Computed values

- (1 0 0)-oriented ordered GaP0.5As0.5 surface (#12), 13.1 Å film: PBEsol+D3 electron affinity 4.46 eV
- (0 1 0)-oriented ordered AlP0.75As0.25 surface (#8), 5.9 Å film: PBE+D3(BJ) electron affinity 5.16 eV
- BiTeCl (bismuth tellurochloride) (#186), two-dimensional (2D) nanosheet, 3 layers: DFT-LDA (remark: doubtful) electron affinity 6.80 eV
- (0 1 0)-oriented ordered Mg0.25Cd0.5Hg0.25Se surface (#8), 10.7 Å film: AM05 electron affinity 4.32 eV
- (11-20)-oriented As2BeGe surface (#156), 3.8 Å film: DFT (PBEsol) electron affinity 4.20 eV
- diamond cubic Si (Fd-3m), (001) surface, 4.1 Å film, hydrogen-capped: r2SCAN meta-GGA electron affinity 3.33 eV
- InP (indium phosphide), (1 1 0) surface plane, 8.3 Å film: DFT (PBEsol) electron affinity 3.97 eV [experiment: electron affinity 4.4 eV ((110) face, derived from the photoelectric threshold)]
- AlBAsSb (R3m), (11-20) surface, 7.8 Å film: r2SCAN meta-GGA electron affinity 4.42 eV
- ordered AlTe0.5Se0.5, I at the Te position in a sheet, 1 in 9: HSE06 hybrid DFT (remark: doubtful) electron affinity 3.52 eV
- Hg (mercury), (001)-cut slab, about 8 Å thick: DFT (PBE) electron affinity 3.93 eV
- Al5P2As3 (Cm), (010) surface, 7.9 Å film: revPBE+D3(BJ) electron affinity 4.21 eV
- Bi2S6SbY (#8), two-dimensional (2D) nanosheet, 2 layers: PBE+rVV10L (remark: doubtful) electron affinity 4.85 eV
- monoclinic AlNbO4 (C2/m), (100) surface, 5.8 Å film: DFT (PBE) electron affinity 3.91 eV
- LaSO (Cmce), (110) surface, 10.7 Å film: HSE06+D3(BJ) electron affinity 1.36 eV
- Ga3PAsSb (Cm), (010) surface, 6.1 Å film: DFT (PBEsol) electron affinity 4.88 eV
- (1 0 0)-oriented ordered Ge0.5Sn0.5O2 surface (#65), 9.8 Å film: HSE06@PBE electron affinity 7.17 eV